PBE0@PBE run on WO3 (#129), (100) plane strained biaxially by -1% finished: theoretical band gap = 2.8 eV [experimental value: unstrained WO3 (monoclinic, P21/c): band gap 2.8 eV]
EAM (force field) run on Mo5Ag2 (#69) (remark: without LO-TO splitting) finished: highest phonon wavenumber at q = 0 (without LO–TO splitting) = 276 1/cm
MACE-MPA-0 (machine-learned potential) run on Sn2HfTiO6 (I4mm) (remark: without LO-TO splitting) finished: highest phonon wavenumber at q = 0 (without LO–TO splitting) = 775 1/cm
GGA-PBE run on KCl, at a pressure of 4 GPa finished: theoretical min. direct gap = 5.743 eV [experimental value: KCl (Fm-3m) at ambient pressure: band gap 8.7 eV]
PET-OMat-S (machine-learned potential) run on Cu2Ni (#139) finished: volume = 11 A^3/atom
r²SCAN run on matlockite-type SrFCl (#129), -1.5% strain applied along the [100] axis finished: mh* (harmonic average over directions) = 1.534 m₀
GFN1-xTB (tight binding) run on CoNiSi4 (#166), +2% (0001) biaxial strain, out-of-plane dimension fixed finished: strain energy = 9.984 meV atom⁻¹, avg. in-plane stress (+ = tension) = 5.115 GPa
MACE-MPA-0 (machine-learned potential) run on Pb2CGe (#156) finished: min. optical phonon freq. at Γ (imag. as negative) = 27.66 1/cm
GGA-PBEsol run on Fe2Co3Pt7Mn2 (#99) finished: D(E) averaged from about 0.4 eV below to about 0.4 eV above EF = 1.065 states/eV per atom, spin polarisation in the vicinity of the Fermi level = -34.41 %, maximum local spin moment = 3.555 μ_B
GGA-PBE run on RbLaZr2O6 (P4/mmm) finished: min. optical phonon freq. at Γ (imag. as negative) = -87.57 1/cm
LDA run on ordered Zr1.5Ti1.5Hg (#155), (10-10) plane strained biaxially by +1% finished: volume = 19 A^3/atom
GGA-PBEsol run on TiNbSi2 (#65), (001) plane strained biaxially by -2.4% finished: D(E) averaged from about 0.2 eV below to about 0.2 eV above EF = 0.555 states/eV per atom, strain energy = 10.55 meV atom⁻¹, avg. in-plane stress (+ = tension) = -4.385 GPa
PET-OMat-S (machine-learned potential) run on Si8Ge7C (#216) finished: ΔHf = 0.1 eV/atom
GGA-PBEsol run on YZnSn (#46) finished: D(E) averaged from about 0.2 eV below to about 0.2 eV above EF = 0.604 states/eV per atom
EAM (force field) run on WPt (#123), -3% strain applied along the [110] axis finished: volume = 17 A^3/atom
GGA-PBEsol run on Mg2ZnO3 (#139), +1.5% (001) biaxial strain, out-of-plane dimension fixed finished: static dielectric constant = 16
PBE+D3(BJ) run on ordered W0.5Mo0.5S2 (#187), (0001) plane strained biaxially by +2.25% finished: a-axis length = 3.223 Å, c = 12.03 Å, density ρ = 6.263 g cm⁻³, average nearest-neighbor distance ⟨dNN⟩ = 2.419 Å, d_min(W–first shell) = 2.422 Å, longest W bond length in the first coordination shell = 2.422 Å
revTPSS run on CsAgH2 (#166) (remark: doubtful: it includes the strain energy of another functional's geometry) finished: ΔHf = 0.4 eV/atom
GGA-PBEsol run on YScAl2O6 (P-3m1), on the lattice of YLuAl2O6 finished: mh* (harmonic average over directions) = 1.147 m₀
GGA-PBEsol run on W6MoN7 (#187), (11-20) plane strained biaxially by +1% finished: D(E) averaged from about 0.4 eV below to about 0.4 eV above EF = 0.523 states/eV per atom, strain energy = 4.997 meV atom⁻¹, avg. in-plane stress (+ = tension) = 7.761 GPa
GGA-PBEsol run on C3Si2 (R3m), +1.5% biaxial strain in the (0001) plane finished: mh* (harmonic average over directions) = 0.603 m₀, strain energy = 7.582 meV atom⁻¹, avg. in-plane stress (+ = tension) = 8.139 GPa
r2SCAN0 run on Li3ScAs2Mo2O14 (P-1), on the lattice of Li3AlAs2Mo2O14 finished: theoretical min. direct gap = 5.557 eV
MACE-MPA-0 (machine-learned potential) run on ordered Sn0.25Ge0.25Si0.5O2 (#65) finished: volume = 10 A^3/atom
GGA-PBE run on 3R-CuInO2, -2% strain applied along the [0001] axis finished: strain energy = 4.125 meV atom⁻¹, uniaxial stress (+ tensile, − compressive) = -4.496 GPa
GGA-PBEsol run on Sr2CaF6 (Immm), at 10 GPa (remark: doubtful) finished: mh* (harmonic average over directions) = 2.335 m₀
PBE+D3(BJ) run on VSe2 (P-3m1) (remark: not the ground state) finished: volume = 19 A^3/atom
GGA-PBE run on B1 GdN, +1% (110) biaxial strain, out-of-plane dimension fixed finished: maximum local spin moment = 6.805 μ_B, strain energy = 3.150 meV atom⁻¹, avg. in-plane stress (+ = tension) = 3.506 GPa [experimental value: GdN (Fm-3m): ordered moment 7 μB (film, 79.4 nm, for Gd, SQUID saturation magnetisation)]
HSE06@PBE run on MgCd2O3 (#164), +2% (0001) biaxial strain, out-of-plane dimension fixed finished: theoretical min. direct gap = 1.751 eV
SevenNet-l3i5 (machine-learned potential) run on CuNi2O3 (C2/m) finished: volume = 9 A^3/atom
GGA-PBE run on beta-Si3N4 (P63/m), +1% biaxial strain in the (0001) plane finished: theoretical min. direct gap = 4.515 eV [experimental value: unstrained Si3N4 (cubic spinel, Fd-3m): band gap 4.8 eV (powder, soft X-ray absorption and emission spectroscopy)]
GW (G₀W₀@PBE) run on BaHfS3 (#156) finished: theoretical band gap = 2.5 eV
MACE-MPA-0 (machine-learned potential) run on La3TaO7 (#65), (001) plane strained biaxially by -1% finished: strain energy = 2.076 meV atom⁻¹, avg. in-plane stress (+ = tension) = -2.163 GPa